Simulation summary

Calculations on As1 Yb1 (space group Fm-3m) with rev-vdW-DF2 yield a V/N of 23.9 Å³/atom. When As1 Yb1 (Fm-3m) is measured, the volume is 23.12 Å³/atom (diffraction). Calculations on BaIrO3 (space group Pm-3m) with SCAN yield an a of 4.018 angstrom. Experiment gives it a = 4.101 Å (diffraction). Calculations on Ni3P (space group I-4) with vdW-DF3-opt2 yield an a of 8.912 angstrom and a c of 4.354 angstrom. Experiment gives it a = 8.95, c = 4.386 Å (powder, X-ray diffraction). With LDA, we obtain for Yb (space group Fm-3m) a longitudinal acoustic velocity (vL) of 1.93 km/s, a transverse acoustic velocity of 0.979 km/s and a TD of 80.4 K. Measurements on Yb (fcc, Fm-3m) find a longitudinal speed of sound of 1820 m/s, or 1.82 km/s. Measurements on Yb (phase not stated) find a Debye temperature of 118.1 K (calorimetric, low-temperature limit, from 0.4-4 K heat capacity, low-temperature calorimetry). Calculations on perovskite KCoF3 (space group Pm-3m) with PBE+U yield a site-resolved spin magnetic moment of Co of 2.60 Bohr magnetons. Experiment gives KCoF3 (Pm-3m) an ordered moment of 3.3 μB (perovskite, for Co). With PBE0, we obtain for C4 K2 N4 Zn1 (space group Fd-3m) a second-order elastic constant C33 of 25.2 GPa, a second-order elastic constant C44 of 4.0 GPa and a second-order elastic constant C66 of 4.0 GPa. Calculations on Cl2 Cr1 (space group Pnnm) with AM05 (remark: in its own antiferromagnetic order) yield a magnetic moment of 0.00 Bohr magnetons per atom. With MS2, we obtain for stannite Cu2ZnGeSe4 (space group I-42m) an E_f of -0.30 eV atom⁻¹.